compound & symmetry & method & remark & magnetic moment [μB/atom] & expt. \\
\hline
9R-BaRuO$_3$ & #166 & optB88-vdW & in its own antiferromagnetic order & 0.00 & BaRuO3 (3C cubic perovskite, Pm-3m): saturation moment per atom 0.16 μB \\
Fe$_2$BP$_3$O$_{12}$ & #176 & HSE06+D3 & in its own antiferromagnetic order & 0.00 & - \\
YCrO$_4$ & #141 & PBE+U & - & 0.17 & - \\
EuB$_6$ & #221 & RPBE & - & 0.98 & saturation moment per atom 1 μB (cubic hexaboride) \\
V & #229 & HSEsol & - & 0.68 & - \\
K$_6$Yb$_3$P$_5$S$_{20}$ & #15 & PBEsol & - & 0.09 & - \\
Ru$_2$MnGe & #225 & optB88-vdW & in its own antiferromagnetic order & 0.00 & - \\
CeSi & Pnma & LDA & - & 0.14 & saturation moment per atom 0.875 μB (orthorhombic FeB-type, single crystal) \\